DFT results

| Crystal | Space group | System | experiment | Method | Remark | Result |
|---|---|---|---|---|---|---|
| VSe2 | - | 2D form | - | DFT (LDA) | - | spin polarization ratio near the Fermi energy -6.07 % |
| K2V5O10 | P1 | - | - | PBE+U | - | net spin moment 0.1 μB/atom |
| TiZrHf2O8 | Pmm2 | at 4.5 GPa | - | DFT-PBEsol | - | hole effective mass mh* harmonically averaged over directions 1.617 mₑ |
| Pt2V2S7Te | P3m1 | - | - | PBE+D3(BJ) | - | formation energy from the elements -0.4 eV/atom |
| CuAl2Co5 | P3m1 | - | - | DFT-r2SCAN | doubtful: it includes the strain energy of another functional's geometry | formation energy from the elements 0.0 eV/atom |
| wurtzite AlN | P63mc | -0.5% biaxial strain in the (0001) plane | AlN (F-43m): highest zone-centre phonon 646 cm⁻¹ (film, infrared spectroscopic ellipsometry) | DFT-PBEsol | without LO-TO splitting | highest phonon wavenumber at q = 0 (without LO–TO splitting) 720 1/cm |
| Y3InGa3AlN8 | Pm | +2% uniaxial strain along [001] | - | DFT-PBE | - | average volume per atom 15 Å3/atom |
| TiWCN | R3m | - | - | DFT-r2SCAN | - | unit-cell parameter a 3.040 Å; unit-cell parameter c 15.06 Å; calculated density 10.65 g/cc; average nearest-neighbour interatomic distance 2.127 Å |
| ZnMnSe2 | C2/m | +1% biaxial strain in the (001) plane | - | DFT-PBEsol | - | largest on-site spin moment 4.003 Bohr magnetons; strain energy 1.179 meV atom⁻¹; half-trace of the in-plane stress tensor (compression negative) 1.179 GPa |
| Zn2CdMgSe4 | Pm | - | - | DFT-PBEsol | - | formation energy from the elements -0.8 eV/atom |
| GeSnC2 | R3m | +0.8% uniaxial strain along [0001] | - | DFT-PBE | - | mean transverse normal strain -0.076 % |
| HfZrO4 | P-4m2 | on the lattice of ZrTiO4 | - | GW (G0W0 from PBEsol) | - | calculated direct gap Eg,dir 6.148 eV |
| NaCl-type InP | - | - | InP (F-43m): density 4.787 g/cm³ (300 K) | DFT-r2SCAN | - | calculated density 5.842 g/cc; average nearest-neighbour interatomic distance 2.747 Å; unit-cell parameter a 5.493 Å; P-site bond length averaged over the 6 nearest neighbours 2.747 Å |
| CoCrTe2 | P-3m1 | - | - | SevenNet-l3i5 (machine-learned potential) | - | bulk elastic modulus 83 GPa |
| AlInCO | P63mc | - | - | MACE-MPA-0 (machine-learned potential) | without LO-TO splitting | highest phonon wavenumber at q = 0 (without LO–TO splitting) 661 1/cm |
| B2 MgLa | Pm-3m | - | formation enthalpy -4.3 kcal/mol (298 K) | MS2 | doubtful: it includes the strain energy of another functional's geometry | formation energy from the elements -0.1 eV/atom |